Simulation summary

Compound & Space group & System & measured & Theory & Remark & Result \\
\hline
Ni32GaB23 & Pm & no spin & - & r2SCAN & - & ρ 7.78 g/cm³; cohesive energy 5.53 eV/atom; total DOS at the Fermi energy 0.372 per eV per atom \\
tetragonal LaAg$_{2}$Si$_{2}$ & #139 & - & - & PBEsol & - & bulk modulus K 106 GPa \\
Cs2Co3S4 & Ibam & - & - & r2SCAN & - & ΔE$_{f}$ -0.85 eV/atom \\
hexagonal Li$_{2}$Sc$_{3}$Pt$_{3}$ & #193 & - & - & r2SCAN & - & V/N 17.8 Å^3/atom \\
orthorhombic Ag$_{2}$GeSe$_{2}$S & #36 & Ni interstitial (Ni$_{i}$) & - & the study of a defect (r2SCAN+rVV10, against HSE06's band edges) & - & formation energy of the defect with the Fermi level at mid-gap, under growth conditions that favour it 1.16 eV; energy to form the interstitial from its elemental reservoir at a mid-gap Fermi level 0.58 eV \\
monoclinic Cu$_{2}$AlS$_{3}$ & #9 & - & - & r2SCAN+rVV10 & - & particle elongation (Gibbs–Wulff construction) 1.1; equilibrium morphology flatness 1.01; mean surface energy of the equilibrium morphology 0.775 J m⁻²; E$_{f}$ of a 5 nm nanoparticle -0.632 eV/atom; ECS sphericity 0.94 \\
Mg3ZnSe4 & Pmn21 & - & - & r2SCAN+rVV10 & - & modulus of rigidity 19 GPa; Young's modulus (Y) 50 GPa \\
monoclinic Ca$_{7}$Ir$_{16}$NbO$_{48}$ & #12 & - & - & r2SCAN & the magnetic order is undecided & largest atom-resolved magnetic moment 0.69 Bohr magnetons; magnetization 0.01 T; magnetic energy difference ΔE = E$_{other}$ − E$_{FM}$ (lowest-energy other order) -23 meV per magnetic atom \\
tetragonal NdZrIr & #129 & - & - & r2SCAN & - & modulus of rigidity 26 GPa; Young's modulus (Y) 71 GPa \\
cubic TiFeCoGe & #216 & - & - & r2SCAN & - & modulus of rigidity 108 GPa; Young's modulus (Y) 271 GPa \\
cubic NbB & #225 & - & - & r2SCAN & - & ΔE$_{f}$ -0.69 eV/atom \\
Ag2CdSiTe2S2 & C2 & (100) surface & - & band alignment in G0W0 (on r2SCAN's bands) & - & G0W0 ionization potential 5.75 eV; one-shot GW electron affinity at the most stable facet 4.00 eV \\
rhombohedral Y$_{3}$IrO$_{6}$ & #148 & Cd interstitial (Cd$_{i}$) & - & the study of a defect (r2SCAN, against HSE06's band edges) & - & formation energy of the defect with the Fermi level at mid-gap, under growth conditions that favour it 3.06 eV; energy to form the interstitial from its elemental reservoir at a mid-gap Fermi level 2.04 eV \\
Heusler YPd2Pb & Fm-3m & - & volume 19.46 Å³/atom (diffraction) & r2SCAN & - & V/N 20.0 Å^3/atom \\
perovskite BaZrS$_{3}$ & - & - & - & r2SCAN & - & ρ 4.29 g/cm³; energy relative to the most stable decomposition products -26 meV/atom; cohesive energy 5.46 eV/atom \\
(1 0 1)-oriented tetragonal SrAg$_{2}$GeSe$_{4}$ surface & #82 & - & - & r2SCAN & - & surface formation energy 0.25 J m⁻² \\